First-principles data

WSSe, 2D sheet; PBE0@PBE; calculated bandgap 2.91 eV
CaCo2CO [Fmmm]; PBE; lattice constant a 7.703 Å; b-axis length 8.651 Å; unit-cell edge length c 8.756 Å; theoretical density 4.234 g cm⁻³; mean distance to the closest neighbouring atom 2.005 Å; shortest Ca–neighbor distance in the first coordination shell 2.990 Å
EuGe2 [P-3m1]; PBEsol; formation energy per atom -0.62 eV atom⁻¹
Ga4In2V6Sm [Immm]; PBE; mean atomic volume 17.4 Å3/atom
Co3Ir [P-6m2], ε_biax = -2% in the (0001) plane; PBEsol; mean atomic volume 11.3 Å3/atom
Ca2OTe [R-3m]; SevenNet-0 (machine-learned potential); formation energy per atom -2.01 eV atom⁻¹
Ga5SbSe9, 2D sheet; PBEsol; calculated smallest direct gap 1.171 eV
ordered AlAs0.5Sb0.5 [R3m]; r2SCAN; directionally averaged hole effective mass (harmonic mean) 0.224 m_0
Fe2Ta4C [Fd-3m]; PBE; net magnetic moment μ 0.00 Bohr magnetons per atom
ordered Cs0.5Rb0.5SrCl3 [Amm2], ε_biax = -1% in the (001) plane; PBE; calculated bandgap 5.24 eV
Ga3AlP3As [Cm], +2% biaxial strain in the (001) plane; r2SCAN; directionally averaged hole effective mass (harmonic mean) 0.221 m_0
monoclinic WO3 [P21/c], -2.4% [100] uniaxial strain; PBE; calculated smallest direct gap 1.525 eV [experiment: unstrained WO3 (P21/c): smallest direct gap 3.5 eV (direct optical gap, photoelectrochemical)]
CsCl-type RuAl; LDA; theoretical density 8.235 g cm⁻³; mean distance to the closest neighbouring atom 2.560 Å; lattice constant a 2.956 Å; avg. NN distance at the Al site (8 neighbors) 2.560 Å [experiment: density 7.87 g/cm³ (CsCl type (B2), theoretical density), a = 2.992 Å (diffraction)]
hexagonal-diamond Ge [P63/mmc], ε_biax = -3% in the (0001) plane; PET-OMat-S (machine-learned potential); minimum optical phonon frequency ω_min at the Γ point (imaginary modes negative) 49.71 cm^-1
NbVTe4, 2D sheet; LDA; calculated bandgap 0.00 eV
AlGaO3 [R3c], +1% [1-100] uniaxial strain; MACE-MPA-0 (machine-learned potential); strain-induced change in total energy 0.910 meV/atom; uniaxial stress (tension positive) 3.114 GPa